Simulation summary

1. Mg2HgCdSe4 (I-42m), holes: r2SCAN + spin-orbit coupling thermopower at 600 K for a doping level of 1e+18 cm⁻³ 650 uV/K, thermopower at 600 K for a doping level of 1e+19 cm⁻³ 453 uV/K, thermopower at 600 K for a doping level of 1e+20 cm⁻³ 265 uV/K, thermopower at 600 K for a doping level of 1e+21 cm⁻³ 116 uV/K
2. SrTi(BO$_3$)$_2$ (R$\bar{3}$), conduction-band electrons: r2SCAN + spin-orbit coupling thermopower at 600 K for a doping level of 1e+18 cm⁻³ -808 uV/K, thermopower at 600 K for a doping level of 1e+19 cm⁻³ -609 uV/K, thermopower at 600 K for a doping level of 1e+20 cm⁻³ -412 uV/K, thermopower at 600 K for a doping level of 1e+21 cm⁻³ -226 uV/K
3. EuBi$_2$O$_4$I (P4/mmm): r2SCAN meta-GGA average volume per atom 19 Å^3/atom [experiment: volume 18.52 Å³/atom (diffraction)]
4. aluminum chromium tungsten oxide AlCrW$_2$O$_8$ (P2/c): HSE06 hybrid DFT ε$_∞$ 6.02, optical refractive index 2.45, birefringence 0.209, below-gap reflectance 0.177, electronic polarizability α$_e$ 18.4 Å³ per formula unit
5. strontium calcium telluride SrCa$_3$Te$_4$ (Cmmm): r2SCAN+rVV10 (remark: without LO-TO splitting) highest optical phonon frequency at Γ 213 cm^-1
6. NASICON-type magnesium titanium phosphate: r2SCAN meta-GGA mean vibrational wavenumber of the Mg sublattice 254 cm^-1, mean vibrational wavenumber of the Ti sublattice 336 cm^-1, mean vibrational wavenumber of the P sublattice 644 cm^-1, mean vibrational wavenumber of the O sublattice 512 cm^-1
7. Sr2Ca2Bi2S (I4/mmm): r2SCAN and r2SCAN+rVV10 ω$_{LO}$,max 415 cm^-1
8. selenium(I) chloride (Se$_2$Cl$_2$) (P2$_1$/c): r2SCAN+rVV10 mean Se on-site force constant 142 N/m, mean Cl on-site force constant 65 N/m